## Mo3 N1 (P6322, hexagonal)
PET-OMat-S (machine-learned potential) results
V/N: 13.3 Å³ per atom

## Al5 Co1 La1 (P4/mmm, tetragonal), at p = 6 GPa
r2SCAN+rVV10 results
V/N: 17.2 Å³ per atom

## N2 O1 Ti2 (I4/mmm, tetragonal)
PET-MAD-S 1.6 (machine-learned potential) results
V/N: 14.2 Å³ per atom

## C2 Hf1 Mo1 W1 (R3m, rhombohedral)
N12 results
V/N: 12.2 Å³ per atom

## Mg2 S1 Se1 (R-3m, rhombohedral), -3% equibiaxial strain in (0001)
DFT (LDA) results
V/N: 17.7 Å³ per atom

## Ca1 La1 Pt1 Rh1 (Amm2, orthorhombic)
sX-LDA results
V/N: 22.4 Å³ per atom

## Ag1 Ga2 I1 S3 (Cm, monoclinic)
DFT (LDA) results
V/N: 23.1 Å³ per atom

## La6 Lu1 O2 Sc1 (Fm-3m, cubic), +0.5% equibiaxial strain in (001)
DFT-HSE06 results
V/N: 27.5 Å³ per atom

## Bi1 Na1 Te2 Zr2 (R-3m, rhombohedral), at p = 3 GPa
DFT-HSE06 results
V/N: 26.3 Å³ per atom

## rutile HfO2 (P42/mnm, tetragonal), +1% equibiaxial strain in (001)
DFT-r2SCAN results
V/N: 12.6 Å³ per atom
measured: unstrained HfO2 (P21/c): volume 11.53 Å³/atom (diffraction)

## Al1 V2 (Cmcm, orthorhombic)
DFT (LDA) results
V/N: 13.1 Å³ per atom

## rock salt AgCl
AFQMC results
V/N: 21.2 Å³ per atom
measured: volume 21.33 Å³/atom (diffraction)

## C2 N2 Nb3 V1 (P4/mmm, tetragonal)
r2SCAN-L results
V/N: 10.6 Å³ per atom

## C1 Ge1 Si1 (P3m1, trigonal), at p = 6 GPa
HSE12s results
V/N: 13.4 Å³ per atom

## PdIr2Si2 (P-3m1)
OFR2 results
V/N: 14.4 Å³ per atom

## Hf1 Rh2 Zn1 (Pmmm, orthorhombic)
optB86b-vdW results
V/N: 15.2 Å³ per atom